Calculated properties

According to PET-OMat-S (machine-learned potential), ordered Sn₀.₁₂₅Si₀.₈₇₅ (space group Pm) has an elastic Debye temperature θ_D of 483.1 K.
At the PBEsol level, SrGaGeH (space group P3m1) shows an elastic Debye temperature θ_D of 356.4 K.
At the PBEsol level, Pb₂CGe (space group P3m1) shows an elastic Debye temperature θ_D of 167.6 K.
According to PBE+D3(BJ), RbBiO₂ (space group R3̄m) has an elastic Debye temperature θ_D of 287.1 K.
According to PBEsol, RuCoSi₂ (space group P4/mmm) has an elastic Debye temperature θ_D of 503.2 K.
At the PBE level, CsTlCl₂ (space group P3̄m1) shows an elastic Debye temperature θ_D of 116.2 K.
According to PBEsol, In2GaPAs2 (space group Cm) has an elastic Debye temperature θ_D of 280.6 K.
At the GFN1-xTB (tight binding) level, Ga₃InAs₃Sb (space group Cm) shows an elastic Debye temperature θ_D of 235.1 K.
At the PET-OMat-S (machine-learned potential) level, InGa2As2Sb (space group Imm2) shows an elastic Debye temperature θ_D of 252.8 K.
At the PBEsol level, ordered InP₀.₂₅Sb₀.₇₅ (space group Pmm2) shows an elastic Debye temperature θ_D of 211.9 K.
At the PET-OMAD-S (machine-learned potential) level, Sn₂SiGe₃N₈ (space group Cm) shows an elastic Debye temperature θ_D of 691.4 K.
At the PBE level, ordered Nb₀.₅Ta₀.₅C (space group P4/mmm) shows an elastic Debye temperature θ_D of 673.8 K.
At the r2SCAN level, ScTiN₂ (space group P4/mmm) shows an elastic Debye temperature θ_D of 945.8 K.
According to RPBE, face-centered cubic Co has an elastic Debye temperature θ_D of 463.0 K. When it is measured, the Debye temperature is 410 K (cubic).
According to r2SCAN, B11 ZrAg (space group P4/nmm) has an elastic Debye temperature θ_D of 305.6 K.
At the PBEsol level, CuAl₃ (space group P3̄m1) shows an elastic Debye temperature θ_D of 410.3 K.
At the RPBE level, Ba₂SbF (space group P4/mmm) shows an elastic Debye temperature θ_D of 208.8 K.
At the PBEsol level, La₂YLuO₆ (space group P3m1) shows an elastic Debye temperature θ_D of 318.0 K.
At the PBE+D3 level, GaAlAsSb (space group P3m1) shows an elastic Debye temperature θ_D of 301.7 K.
At the PET-OMAD-S (machine-learned potential) level, WReO₆ (space group P4/mmm) shows an elastic Debye temperature θ_D of 584.6 K.
At the LDA level, InScZnO₄ (space group R3m) shows an elastic Debye temperature θ_D of 459.8 K.
At the MACE-MPA-0 (machine-learned potential) level, cubic PbTiO₃ (initial space group: Pm-3m) shows an elastic Debye temperature θ_D of 476.1 K. In experiments on PbTiO3 (P4mm), the Debye temperature is 337 K (polycrystal, calorimetric, specific heat).
At the PBE level, RbNbN₂ (space group R3̄m) shows an elastic Debye temperature θ_D of 504.6 K.
According to PET-OMat-S (machine-learned potential), Ti (space group Fm3̄m) has an elastic Debye temperature θ_D of 356.8 K. Measurements on Ti (phase not stated) find a Debye temperature of 420 K (low temperature limit).